DFT results

According to RPBE, the lanthanum magnesium germanide LaMg2Ge2 in P-3m1 has a computed band gap Eg of 0.00 eV.
According to rVV10, W3MoSe7Te in Cm (remark: doubtful: the k-points may have missed a band edge, or a crossing of bands) has a conduction-band effective mass of 0.60 m0.
According to PBE+U, the strontium barium titanium oxide SrBaTi2O6 in Fm-3m has a computed minimum direct band gap of 2.124 eV. In the lab, SrBaTi2O6 (alloy, Pm-3m) shows a smallest direct gap of 3.96 eV (film, optical transmittance).
At the DFT-LDA level, the bismuth manganese oxide BiMnO3 in R3c (remark: doubtful) shows a DOS within ~0.2 eV of EF of 0.139 states/eV per atom.
According to DFT (PBE), intermetallic Ta2AuCu in Pmmm has an atomic volume of 16.5 Å³/atom.
At the PET-OMat-S (machine-learned potential) level, intermetallic NiCuAl in F-43m (remark: without LO-TO splitting) shows a highest phonon wavenumber at q = 0 (without LO–TO splitting) of 294 cm-1.
According to PET-OMat-S+D3(BJ) (machine-learned potential), the yttrium scandium nitride YSc2N3 in C2/m (biaxially strained by +3% in the (100) plane) has a strain energy of 27.56 meV/atom and a ⟨σ∥⟩ (tension positive) of 11.48 GPa.
At the TPSS level, rock-salt EuS in Fm-3m (-1.6% uniaxial strain along [111]) (remark: doubtful) shows a DOS within ~0.2 eV of EF of 0.830 states/eV per atom and a spin polarization P close to the Fermi level of 83.40 %.